InTe (space group Fm-3m), at 4 GPa by GGA-PBEsol => mean density of states in a window of roughly ±0.2 eV centred on EF 0.407 states/eV per atom
Sr2Zr7O16 (space group R-3) by HSE06@PBE => theoretical Eg^dir 6.204 eV
CoFe (space group Amm2, No. 38) by GGA-PBEsol => average volume per atom 10.9 Å³ per atom; vs expt.: CoFe (Pm-3m): volume = 11.66 Å³/atom (diffraction)
RuCoNiSi6 (space group I4mm, No. 107), P = 6 GPa by SevenNet-0 (machine-learned potential) => average volume per atom 13.3 Å³ per atom
1T-nickel ditelluride (space group P-3m1, No. 164) by r²SCAN+rVV10 => average volume per atom 22.6 Å³ per atom; vs expt.: volume = 22.94 Å³/atom (diffraction)
InVTe3 (space group P3m1, No. 156) by PBE+D3(BJ) => average volume per atom 29.4 Å³ per atom
LaCrTeO6 (space group P312) by r²SCAN => average volume per atom 13.4 Å³ per atom
GeSi4C5 (space group Imm2) by PET-MAD-S 1.6 (machine-learned potential) => average volume per atom 10.7 Å³ per atom
ZrHfO4 (space group P-4m2, No. 115), (001) in-plane biaxial strain of +1% by GW (G0W0 from PBEsol) => theoretical bandgap 5.76 eV
ZnPtF6 (space group R-3m, No. 166) by SevenNet-0 (machine-learned potential) => average volume per atom 19.6 Å³ per atom; vs expt.: ZnPtF6 (R-3): volume = 12.37 Å³/atom (diffraction)
Sn2HfTiO6 (space group I4mm, No. 107) by GGA-PBEsol => average volume per atom 13.1 Å³ per atom
TaMoN2 (space group P-3m1, No. 164) by MACE-MPA-0 (machine-learned potential) => lowest optical phonon frequency at Γ (imaginary shown as negative) 116.3 cm-1
AgSrN (space group P42/mmc, No. 131) by GGA-PBE => bulk modulus 68 GPa
CsRbGe2Br6 (space group Pm, No. 6) by GGA-PBEsol => formation enthalpy -1.22 eV atom⁻¹
TiSi2O6 (space group C222, No. 21), under biaxial strain of +2.4% in the (100) plane, other dimensions fixed by GGA-PBE => average electron effective mass 2.56 m0
SnZnO2 (space group P3m1, No. 156) by B3LYP => theoretical Eg^dir 1.609 eV
WVN2 (space group Pmm2) by LAK => formation enthalpy -0.75 eV atom⁻¹
La2VAlO6 (space group P4/mmm, No. 123) by PET-OMat-S (machine-learned potential) => bulk modulus 174 GPa
Co2AlNi (space group P-6m2, No. 187) by EAM (force field) (remark: doubtful: it relaxed to a cell whose proportions differ from the given one's by over 8%; without LO-TO splitting) => top zone-centre optical mode 316 cm-1
SnSiGe2 (space group P3m1, No. 156), ordered P3m1 structure with 100% unlike-atom pairs by r²SCAN => mean density of states in a window of roughly ±0.4 eV centred on EF 0.075 states/eV per atom
quartz-type gallium(III) arsenate, -0.8% [11-20] uniaxial strain by GGA-PBEsol => average electron effective mass 0.42 m0
In3GaP4 (space group P-43m, No. 215), -1.2% [110] uniaxial strain by GGA-PBEsol => D_calc 4.685 g/cm3, avg. NN distance rNN 2.437 Å, shortest P–neighbor distance in the first coordination shell 2.378 Å, maximum first-shell bond length around phosphorus 2.535 Å, mean lateral strain ε_lat 0.324 %
KMgSb (space group P4/nmm, No. 129) by r²SCAN0 => theoretical Eg^dir 2.959 eV
NdAuAl (space group P63/mmc, No. 194) by GGA-PBE => mean density of states in a window of roughly ±0.2 eV centred on EF 2.598 states/eV per atom, spin polarization P close to the Fermi level 76.22 %, maximum atom-resolved spin moment 3.519 μB
Gd2SeTe (space group R-3m) by r²SCAN => mean density of states in a window of roughly ±0.2 eV centred on EF 0.502 states/eV per atom, average Fermi velocity 3.966 10⁵ m/s, maximum atom-resolved spin moment 6.839 μB
Sn2Si3 (space group Imm2, No. 44), using the Ge2Si3 cell parameters by r²SCAN => mean density of states in a window of roughly ±0.2 eV centred on EF 0.075 states/eV per atom
Li2RhGa (space group F-43m) by r²SCAN+rVV10 => average volume per atom 13.0 Å³ per atom; vs expt.: volume = 13.72 Å³/atom (diffraction)
SrCdF4 (space group P4/mmm, No. 123) by r²SCAN+D3(BJ) => theoretical bandgap 4.57 eV
corundum-type dititanium trioxide (space group R-3c, No. 167), +1.5% axial strain along [0001] at fixed cross-section by rVV10 => theoretical bandgap 0.00 eV; vs expt.: unstrained Ti2O3 (corundum, R-3c): band gap = 0.1 eV (earlier experiment)
Cd3SnSe2Te2 (space group Pmmm) by r²SCAN => D_calc 6.790 g/cm3, avg. NN distance rNN 2.962 Å, unit-cell edge length a 4.218 Å, cell parameter along the b axis 5.993 Å, unit-cell parameter c 8.408 Å, mean distance d_avg of the 6 nearest atoms from the Cd site 2.976 Å
Ag (space group Fm-3m), at 6 GPa by WC => mean density of states in a window of roughly ±0.2 eV centred on EF 0.255 states/eV per atom, average Fermi velocity 14.41 10⁵ m/s
Sn2SiGeSe8, sheet, +2.4% biaxial strain in its plane by GGA-PBE => electron affinity (EA) 5.74 eV